crystal, space group, functional, remark, highest phonon wavenumber at q = 0 (without LO–TO splitting) [1/cm], experiment
LiGaO2, "I-42d, No. 122", DFT (r2SCAN), without LO-TO splitting, 708, -
Na4Al3Ti3O12Cl, "P-43n, No. 218", DFT (r2SCAN), without LO-TO splitting, 930, -
Na2LiF3, C2/m, DFT (r2SCAN), without LO-TO splitting, 412, -
CdAtIO6, "P212121, No. 19", r2SCAN+D4, without LO-TO splitting, 779, -
KNbMoO6, "P1, No. 1", DFT (r2SCAN), without LO-TO splitting, 957, -
KScO2, R-3m, hybrid DFT (HSE06), without LO-TO splitting, 537, -
Cs2YAcS4, "P2/m, No. 10", DFT (PBEsol), without LO-TO splitting, 258, -
Zn2GeO4, "I-42m, No. 121", DFT (r2SCAN), without LO-TO splitting, 757, Zn2GeO4 (R-3): highest zone-centre phonon 802 cm⁻¹ (micro-Raman)
Na3PO4, "Pnma, No. 62", DFT (r2SCAN), without LO-TO splitting, 1094, -
LiZnBO3, "P-1, No. 2", r2SCAN+rVV10, without LO-TO splitting, 1278, -
Rb3BiBr6, "P42/m, No. 84", r2SCAN+rVV10, without LO-TO splitting, 164, -
RaHfS3, I4/mcm, r2SCAN+rVV10, without LO-TO splitting, 450, -
Bi(CO3)F, "Amm2, No. 38", hybrid DFT (HSE06), without LO-TO splitting, 1502, -
LiDyTi2O6, "Pmc21, No. 26", DFT (r2SCAN), without LO-TO splitting, 814, -
Pb(SCN)Cl, P-1, DFT (r2SCAN), without LO-TO splitting, 2051, -
stibioclaudetite (SbAsO3), -, HSE06+D3, without LO-TO splitting, 841, -
Ba2La2N3Br, "R-3m, No. 166", r2SCAN+rVV10, without LO-TO splitting, 461, -
KHgAu5S4, "P2/m, No. 10", DFT (r2SCAN), without LO-TO splitting, 348, -
YSBr, Pmmn, r2SCAN+rVV10, without LO-TO splitting, 313, -
NaTlCO3, "C2/m, No. 12", r2SCAN+rVV10, without LO-TO splitting, 1437, -
KNaTiO3, "C2/c, No. 15", DFT (r2SCAN), without LO-TO splitting, 806, -
Te7O12F4, "P1, No. 1", r2SCAN+rVV10, without LO-TO splitting, 835, -
Na2Zr3H4O5, "R3m, No. 160", r2SCAN+rVV10, without LO-TO splitting, 1458, -
NaBiTi2O6, "R3, No. 146", hybrid DFT (HSE06), without LO-TO splitting, 841, -